DFT results

Experiment gives GaAs (F-43m) a volume of 22.59 Å³/atom (diffraction). PW91 gives wurtzite GaAs (P63mc) a volume of 23.7 Å³/atom.
Experiment gives NiSi (Pnma) a formation enthalpy of -20.6 kcal/mol (298 K). optB86b-vdW predicts that NiSi (Fm-3m) has an energy of formation of 0.01 eV/atom.
DFT-LDA predicts that MnZnSe2 (C2/m) has a net moment of 0.00 μB/atom.
GFN1-xTB (tight binding) gives Si9Sn7 (R3m) (biaxial ε_∥ = -4.5%, (0001) plane) a volume of 25.1 Å³/atom.
rev-vdW-DF2 predicts that GaGe2SbTe5 (P3m1) (biaxial ε_∥ = -1.6%, (0001) plane) has a lattice constant a of 4.128 Å, a lattice constant c of 17.06 Å, a density of 6.430 g/cm³, a mean distance to the nearest neighbour of 2.911 Å, a shortest distance from Te to its first shell of neighbours of 2.761 Å and a longest distance from Te to its first shell of neighbours of 3.170 Å.
DFT (PBEsol) predicts that MgPb2Se2Te (Imm2) (biaxial ε_∥ = +0.75%, (010) plane) has a longest distance from Pb to its first shell of neighbours of 3.271 Å and a strain normal to the (010) plane of -0.168 %.
HSE06@PBE predicts that CdZn2S2Se (P3m1) has a calculated smallest direct gap of 2.342 eV.
DFT (PBE) predicts that GaIn2SbAs2 (I-4m2) (remark: without LO-TO splitting) has a top optical phonon of 219 cm-1.
DFT (PBEsol) predicts that O5Ta2 (Pmmn) (biaxial ε_∥ = +2%, (100) plane) has a longest distance from Ta to its first shell of neighbours of 2.241 Å and a strain normal to the (100) plane of -1.542 %.
Experimentally, S (Fddd) has a Young's modulus of 19.5 GPa. Experimentally, S (orthorhombic, Fddd) has a shear modulus of 5.3 GPa (single crystal, 298 K, isotropic average). r2SCAN meta-GGA predicts that S (P3221) has a shear modulus (Hill average) of 6.48 GPa, a Young's modulus (Hill average) of 16.44 GPa, an elastic constant C11 of 7.89 GPa, an elastic constant C12 of 2.96 GPa and an elastic constant C13 of 5.47 GPa.
DFT (PBEsol) predicts that Ag2AsBaP (I4mm) has a density of states within about 0.2 eV of the Fermi level of 0.370 states/eV per atom.
DFT (PBE) gives AlInN2 (R3m) (uniaxial strain ε = -1.6% along [0001]) a mean electron mass of 0.12 m_e.
DFT (PBEsol) predicts that CoFe3B4 (Pm) has a net moment of 0.42 μB/atom.
PET-OMat-S (machine-learned potential) predicts that HfMoN2 (P-3m1) has an energy of formation of -0.89 eV/atom.
DFT (PBE) predicts that GaGeHSr (P3m1) has a calculated band gap of 0.38 eV.
DFT (PBE) predicts that La5O9Y (P3m1) (biaxial ε_∥ = -2.4%, (0001) plane) has a volume of 15.8 Å³/atom.
In experiments on unstrained O3PbTi (P4mm), the volume is 12.66 Å³/atom (90 K, diffraction). PET-OMAD-S (machine-learned potential) predicts that tetragonal O3PbTi (P4mm) (uniaxial strain ε = +1.5% along [100]) has a volume of 12.6 Å³/atom.
DFT (PBEsol) predicts that NaMnH3 (Pm-3m) (remark: not the ground state) has a bulk modulus of 51 GPa.
MEAM (force field) predicts that Fe2Mn3Ni5 (P4/mmm) has a volume of 11.7 Å³/atom.
DFT (PBEsol) gives O3ScY (R3c) (remark: without LO-TO splitting) a top optical phonon of 639 cm-1.
AM05 predicts that BiCl6Cs2Tl (Fm-3m) has a hole mass (harmonic mean over directions) of 0.217 m_e.
LDA (VWN) gives a sheet of MoTe2 (+6% uniaxial strain along a shortest lattice vector) (remark: doubtful) a density of states within about 0.2 eV of the Fermi level of 0.154 states/eV per atom.
MACE-MPA-0 (machine-learned potential) predicts that Al2In5Sb7 (R3m) has an energy of formation of -0.12 eV/atom.
MACE-MPA-0 (machine-learned potential) gives β-AlGaO3 an energy of formation of -2.60 eV/atom.